compound, space group, case, theory, remark, result, measured
AlGaSSe2, Cc, -, MACE-MPA-0 (machine-learned potential), -, volume per atom 28 Å3/atom, -
Hf2VW, Fm-3m, same cell size and shape as Nb2VW, HSE, -, magnetic moment 0.8 μB/atom, -
Ti5Cu3, P4/mmm, -, GGA-PBEsol, -, lowest zone-centre optic mode frequency (negative when imaginary) 84.70 cm^-1; basal-plane resistivity due to electron-phonon scattering at 300 K 35.50 μΩ cm; ρph(300 K) along c 42.95 μΩ cm; λep 0.473; electron mean free path λ (300 K) 4.918 nm, -
AgCu, Pm-3m, -, optB88-vdW, -, formation energy from the elements 0.1 eV atom⁻¹, -
Mg2EuAs2, P-3m1, -, PBEsol+SOC, -, magnetic moment 1.4 μB/atom, -
D022 VPd3, I4/mmm, -1% biaxial strain in the (001) plane, r²SCAN, -, magnetic moment 0.3 μB/atom, -
InGaZnO4, R3m, (11-20)-plane biaxial strain: -3%, r²SCAN, -, E(ε) − E(0) 16.51 meV per atom; half-trace of the in-plane stress tensor (compression negative) -7.237 GPa, -
Cs2KInBr2Cl2, P2/m, -, HLE16, -, average ε∞ 2.364; polarization-averaged long-wavelength refractive index 1.537, -
Au2AgNiIn2, C2, (010)-plane biaxial strain: +3%, r²SCAN, without LO-TO splitting, ω_max(Γ) 199 cm^-1, -
Cs3ScF6, I4/m, -, r²SCAN+SOC, -, formation energy from the elements -3.6 eV atom⁻¹, -
SrLaO4, Cm, (100)-plane biaxial strain: +1.5%, HSE, -, lowest zone-centre optic mode frequency (negative when imaginary) -241.3 cm^-1, -
SrLa2Te2F4, I4/mmm, same cell size and shape as SrLa2Se2F4, EV93, -, computed minimum vertical band gap 0.704 eV, -
La6Sb3Se2S, C2/m, uniaxially strained by +1.5% along [010], r²SCAN, -, volume per atom 32 Å3/atom, -
GaSe, Pnnm, -, DFT-LDA, doubtful: it includes the strain energy of another functional's geometry, formation energy from the elements -0.4 eV atom⁻¹, GaSe (phase not stated): formation enthalpy -146.4 kJ/mol (298 K)
Na3RbAg2Bi2, Pm, -, PET-OMat-S+D3(BJ) (machine-learned potential), -, lowest zone-centre optic mode frequency (negative when imaginary) 43.09 cm^-1, -
Ga2S3, Cmc21, -, DFT-LDA, -, volume per atom 19 Å3/atom, "Ga2S3 (Cc): volume 21.34 Å³/atom (294 K, diffraction)"
SnSi5C6, Pmm2, -, GFN1-xTB (tight binding), -, hole eff. mass (directional harmonic avg.) 0.790 m0; isotropic shear modulus μ (Hill approximation) 123.6 GPa; Hill-averaged Young's modulus 306.5 GPa; Poisson's ratio νH in the Hill approximation 0.240; calculated Vickers hardness (empirical relation) 18.66 GPa, -
TiCo3Ga4, P4/mmm, same cell size and shape as MnCo3Ga4, HSE, -, computed band-gap energy 0.0 eV, -
Rb3CuI2, Immm, (001)-plane biaxial strain: +1%, GGA-PBEsol, without LO-TO splitting, ω_max(Γ) 79 cm^-1, -
BaIrRhP2, I-4m2, -, HSE, -, formation energy from the elements -1.1 eV atom⁻¹, -
HgSe, P3221, "under uniaxial strain of -2.25% in the [1-100] direction, other dimensions fixed", r²SCAN, -, computed minimum vertical band gap 1.259 eV, unstrained HgSe (F-43m): band gap 0.0 eV (zero-gap material)
In5P2As3, Cm, pressure: 1.5 GPa, GGA-PBEsol, -, volume per atom 26 Å3/atom, -
ZrIrSb, F-43m, -, MN12-L, -, CBM effective mass 2.67 m0, -
InSbS3, Cmc21, "under uniaxial strain of +2.4% in the [010] direction, other dimensions fixed", r²SCAN+D3(BJ), -, E(ε) − E(0) 1.482 meV per atom; σ_uniaxial (tensile > 0) 0.766 GPa, -